Calculated properties

Li2O in Pnma, Re substituting for Li (3-fold site), 3.12% Re by GGA-PBEsol → theoretical largest spacing between adjacent energy levels near the Fermi level 3.186 eV, theoretical HOMO-LUMO gap 1.309 eV; vs experimental value: undoped Li2O (Fm-3m): band gap 8.0 eV